Computed values

We ran DFT-LDA on ordered SnS0.6Se1.4 (space group P3m1, No. 156) and found that its mean atomic volume is 23.7 A^3/atom. We ran DFT (PBE) on SrTi2HfO6 (space group R32, No. 155) and found that its mean atomic volume is 11.9 A^3/atom. Measurements on unstrained Cs2LiYCl6 (Fm-3m) find a volume of 28.82 Å³/atom (diffraction). When elpasolite Cs2LiYCl6 (space group Fm-3m, No. 225) (under uniaxial strain of +1% in the [110] direction) is calculated with DFT (PBEsol), the mean atomic volume is 27.9 A^3/atom. Measurements on unstrained AgCuO2 (R-3m) find a volume of 12.39 Å³/atom (diffraction). When AgCuO2 (space group C2/m, No. 12) ((001) plane strained biaxially by -1%) is calculated with PET-OMAD-S (machine-learned potential), the mean atomic volume is 11.8 A^3/atom. When TiWO5 (space group Pm, No. 6) (2.5 GPa) is calculated with DFT (PBE), the mean atomic volume is 12.0 A^3/atom. When CsRbMg2Cl6 (space group P-6m2) is calculated with MACE-MPA-0 (machine-learned potential), the mean atomic volume is 29.2 A^3/atom. When CaIrS2O (space group Cmcm) (at 2.5 GPa) is calculated with DFT (PBE), the mean atomic volume is 16.1 A^3/atom. When Ni (Fm-3m) is measured, the volume is 10.94 Å³/atom (293 K, diffraction). We ran MACE-MPA-0 (machine-learned potential) on Ni (space group Fd-3m, No. 227) and found that its mean atomic volume is 11.5 A^3/atom.